Computed values

Within PBE, NbW [Cmmm, No. 65] is found to have a unit cell dimension a of 3.230 Å, a cell length b of 4.574 Å, a lattice parameter c of 4.588 Å, a mass density of 13.56 g/cm^3, an average nearest-neighbor distance ⟨d_NN⟩ of 2.800 Å and a separation of the closest pair of atoms of 2.800 Å.

Within PBE, HZO [Pban, No. 50] is found to have a low-frequency dielectric constant of 158.9. Measurements on Hf0.5Zr0.5O2 (ferroelectric orthorhombic, Pca21) find a static permittivity of 40 (film, 10 nm, C-V measurement).

Within PBE+D3(BJ), vanadium disulfide [P-3m1, No. 164] is found to have a unit cell dimension a of 3.140 Å, a lattice parameter c of 5.607 Å, a mass density of 3.990 g/cm^3, an average nearest-neighbor distance ⟨d_NN⟩ of 2.332 Å and a mean layer spacing of 5.607 Å. In experiments on it, a = 3.22, c = 5.75 Å.

Cd2SeTe [P3m1] was studied in PET-OMAD-S (machine-learned potential), where its atomic volume equals 31.1 Å³ per atom.